Simulation summary

formula  space group  system  functional  remark  valence band maximum below the vacuum level [eV]  observed
trigonal SnSSe  P3m1, no. 156  isolated sheet, 2-layer  hybrid DFT (HSE06)  doubtful  6.87  -
LiSbTe2  P-421m  (100) surface, 14.6 Å film  hybrid DFT (HSE06)  -  5.13  -
orthorhombic zirconium titanate (ZrTiO<sub>4</sub>)  Pmma, no. 51  (100) facet, 5.8 Å thick film  RPBE  -  6.27  -
monoclinic Al<sub>2</sub>Ga<sub>2</sub>P<sub>3</sub>As (010)  Cm, no. 8  9.8 Å thick film  r²SCAN+rVV10  -  5.68  -
orthorhombic titanium dioxide (TiO<sub>2</sub>)  Pnma, no. 62  (001) facet, 4.5 Å thick film  SCAN  -  6.69  TiO2 (P42/mnm): ionisation energy 7.36 eV (single crystal, (001) face, photoelectron spectroscopy)
In2Ga3Sb5  Imm2  (100) surface, 6.7 Å film  DFT (r2SCAN)  -  4.83  -
rhombohedral indium monotelluride (InTe)  R3m, no. 160  isolated sheet, 3-layer  PBE+D3(BJ)  doubtful  4.88  -
Al<sub>2</sub>Si<sub>2</sub>O<sub>7</sub>  -  slab cut parallel to the (001) plane, ca. 9 Å thick, in the ordered crystal's own setting, outermost Al sites occupied by Sc  DFT (PBEsol)  -  3.35  -
orthorhombic Ga<sub>2</sub>InP<sub>2</sub>As (100)  Imm2, no. 44  4.0 Å thick film  HSE06@PBE  -  5.81  -
rhombohedral tungsten dioxide (WO<sub>2</sub>)  R3m, no. 160  isolated sheet, 1-layer slab  DFT (PBE)  -  6.74  -
CdZnP2S6  C2  sheet, 1 layer  hybrid DFT (HSE06)  -  6.83  -
AgAlO2  P63/mmc  (11-20) surface, 7.2 Å film  PW91  -  5.24  -